Simulation summary

When Ti4ZnInC2 (space group P-6m2) is calculated with SOGGA, the formation energy is -0.66 eV/atom.
When TiNi3 (P63/mmc) is measured, the formation enthalpy is -175 kJ/mol (solution calorimetry in liquid Al). We ran RPA@PBEsol on L12 TiNi3 (space group Pm-3m) (remark: doubtful: it includes the strain energy of another functional's geometry) and found that its formation energy is -0.45 eV/atom.
We ran DFT (LDA) on ordered In0.2Al0.8P0.2Sb0.8 (space group R3m) and found that its formation energy is -0.20 eV/atom.
We ran DFT-HSE06 on ordered Hg0.25Cd0.75Se0.75Te0.25 (space group P3m1) and found that its formation energy is -0.62 eV/atom.
We ran r2SCAN+SOC on WCu3 (space group P6_3/mmc) and found that its formation energy is 0.46 eV/atom.
We ran DFT-r2SCAN on In4P2AsSb (space group I-42m) and found that its formation energy is -0.32 eV/atom.
When AlIn3Se4 (space group Pm-3m) is calculated with SOGGA, the formation energy is -0.37 eV/atom.
When Ti3Pb (space group Cmcm) is calculated with DFT-r2SCAN, the formation energy is -0.13 eV/atom.